{"formula": "Sr3VO5", "sg": "P1", "xc": "r2SCAN+U", "total magnetic moment per atom [Bohr magnetons per atom]": 0.00}
{"formula": "monoclinic Pd3InAs3", "sg": "Pc", "xc": "r2SCAN+rVV10", "average volume per atom [Å3/atom]": 17.8}
{"formula": "tetragonal Cm4CN", "sg": "P4122", "xc": "r2SCAN+rVV10", "average volume per atom [Å3/atom]": 22.6}
{"formula": "monoclinic Ga7B3", "sg": "P21/m", "xc": "a learned potential, harmonic, on a structure that the potential relaxed and DFT didn't", "minimum optical mode frequency at Γ from a machine-learning force field (MLFF, imaginary modes negative) [1/cm]": 12, "ω_max(Γ) (MLIP, no LO-TO splitting) [1/cm]": 1307, "lowest vibrational wavenumber among modes that double the unit cell (machine-learned force field, negative when imaginary) [1/cm]": 6, "wavenumber of the largest imaginary mode from a machine-learned force field (written as negative, 0 if absent) [1/cm]": 0, "MLIP maximum phonon frequency [1/cm]": 1314, "MLIP-predicted mean phonon wavenumber [1/cm]": 305}
{"formula": "tetragonal KNb2Fe4P4", "sg": "I4/mmm", "xc": "r2SCAN meta-GGA", "average volume per atom [Å3/atom]": 15.7}
{"formula": "Fe5B3", "sg": "I4/mcm", "xc": "r2SCAN meta-GGA", "ΔE_f [eV atom⁻¹]": -0.24}
{"formula": "hexagonal LuFe3CoB", "sg": "P6/mmm", "xc": "r2SCAN meta-GGA", "average volume per atom [Å3/atom]": 12.8}
{"formula": "tetragonal MgRu2O6", "sg": "P42/mnm", "xc": "HSE06 hybrid DFT", "theoretical smallest direct gap [eV]": 1.45}
{"formula": "orthorhombic W4CrFePtCu", "sg": "Pbcm", "xc": "r2SCAN meta-GGA", "density ρ [g cm⁻³]": 15.67, "formation energy with respect to competing phases [meV/atom]": 90, "cohesion energy [eV atom⁻¹]": 6.23, "DOS at E_F [per eV per atom]": 0.50}
{"formula": "monoclinic Pb7C2", "sg": "P21/m", "xc": "PET-MAD, harmonic, on a structure that the potential relaxed and DFT didn't", "minimum optical mode frequency at Γ from a machine-learning force field (MLFF, imaginary modes negative) [1/cm]": 6, "ω_max(Γ) (MLIP, no LO-TO splitting) [1/cm]": 1622, "lowest vibrational wavenumber among modes that double the unit cell (machine-learned force field, negative when imaginary) [1/cm]": 3, "wavenumber of the largest imaginary mode from a machine-learned force field (written as negative, 0 if absent) [1/cm]": 0, "MLIP maximum phonon frequency [1/cm]": 1648, "MLIP-predicted mean phonon wavenumber [1/cm]": 238}
{"formula": "monoclinic SrCaMnGeO6", "sg": "Pc", "xc": "r2SCAN meta-GGA", "density ρ [g cm⁻³]": 5.44, "formation energy with respect to competing phases [meV/atom]": 69, "cohesion energy [eV atom⁻¹]": 5.30}
{"formula": "monoclinic Cu2NbO3", "sg": "P2/c", "xc": "r2SCAN meta-GGA", "remark": "the magnetic order is undecided", "total magnetic moment per atom [Bohr magnetons per atom]": 0.04}
{"formula": "trigonal Gd2UO6", "sg": "P-3m1", "xc": "r2SCAN meta-GGA", "total magnetic moment per atom [Bohr magnetons per atom]": 0.00}
{"formula": "cubic PbGe3TeSe3", "sg": "Pm-3m", "case": "start: HSE06", "xc": "G0W0 from HSE06 with spin-orbit coupling", "energy margin of the class assignment at the G0W0 level [eV]": 0.07, "E_inv (G0W0, negative for inverted bands) [eV]": -0.55, "lasting inversion energy E_inv at the G_0W_0 level [eV]": -0.07}
{"formula": "monoclinic CeAgCl6", "sg": "P21/c", "xc": "r2SCAN+U", "total magnetic moment per atom [Bohr magnetons per atom]": 0.00}
{"formula": "tetragonal ZnPtS2", "sg": "P42/mmc", "xc": "r2SCAN meta-GGA", "bulk elastic modulus [GPa]": 104}
{"formula": "orthorhombic S", "sg": "Pnnm", "xc": "HSE06+D3", "theoretical band gap E_g [eV]": 3.09, "measured": "S (Fddd): band gap 2.5 eV"}
{"formula": "monoclinic Mg2Sc2Te5", "sg": "C2/m", "xc": "r2SCAN+rVV10", "density ρ [g cm⁻³]": 5.05, "cohesion energy [eV atom⁻¹]": 3.92}
{"formula": "monoclinic Bi2VO4", "sg": "P2/m", "xc": "r2SCAN+U+rVV10", "remark": "the magnetic order is undecided", "total magnetic moment per atom [Bohr magnetons per atom]": 0.18}
{"formula": "orthorhombic YThCo3", "sg": "Immm", "xc": "r2SCAN meta-GGA", "density ρ [g cm⁻³]": 8.19, "formation energy with respect to competing phases [meV/atom]": 60, "cohesion energy [eV atom⁻¹]": 4.94, "DOS at E_F [per eV per atom]": 0.77}
{"formula": "monoclinic Cr6C", "sg": "C2/m", "xc": "r2SCAN meta-GGA", "largest atomic magnetic moment [Bohr magnetons]": 2.47, "volume magnetization μ_0M [T]": 0.00, "absolute spin polarisation at the Fermi level [%]": 0.00}
{"formula": "monoclinic Cu3ZnTe4", "sg": "Cm", "case": "(201) facet", "xc": "r2SCAN+rVV10", "surface energy per unit area [J/m²]": 0.49}
{"formula": "cubic Ta", "sg": "Pm-3n", "case": "no spin", "xc": "r2SCAN meta-GGA", "average volume per atom [Å3/atom]": 18.5, "measured": "Ta (P-421m): volume 18.41 Å³/atom (diffraction)"}
{"formula": "monoclinic ordered Hg0.5Zn0.5F2", "sg": "C2/c", "xc": "HSE06 hybrid DFT", "theoretical band gap E_g [eV]": 3.88}
{"formula": "ZrTi2Ni3As", "sg": "Pmm2", "xc": "r2SCAN meta-GGA", "ΔE_f [eV atom⁻¹]": -0.65}
{"formula": "tetragonal La2AcMnPO3Te", "sg": "P4/nmm", "case": "transition: Néel", "xc": "r2SCAN fit to orders, Monte Carlo", "antiferromagnetic ordering temperature T_N by total-energy mapping [K]": 463}
{"formula": "monoclinic GaHfO3", "sg": "P21/c", "xc": "the learned potential PET-MAD, at its own relaxed structure and not DFT's", "mean atomic volume of the MLFF-optimized structure [Å3/atom]": 13.24, "MLIP formation energy (MLIP-relaxed structures) [eV atom⁻¹]": -2.941, "ΔE_MLIP vs. competing phases (all phases MLIP-relaxed) [meV/atom]": 43}
{"formula": "orthorhombic CaBi2TeSe3", "sg": "Pnma", "xc": "r2SCAN meta-GGA", "average volume per atom [Å3/atom]": 30.3}
{"formula": "trigonal IrTe2", "sg": "P-3m1", "case": "no spin", "xc": "r2SCAN+rVV10", "average volume per atom [Å3/atom]": 24.4, "measured": "IrTe2 (C2): volume 23.77 Å³/atom (100 K, diffraction)"}
{"formula": "monoclinic BiSb2Se5", "sg": "P21/m", "xc": "r2SCAN+rVV10", "ΔE_f [eV atom⁻¹]": -0.29}
{"formula": "tetragonal Cu4CrSe5", "sg": "P4/mmm", "xc": "r2SCAN+rVV10", "theoretical band gap E_g [eV]": 0.00}
{"formula": "Fr2BiCu3F11", "sg": "Pm", "xc": "r2SCAN+U", "bulk elastic modulus [GPa]": 38}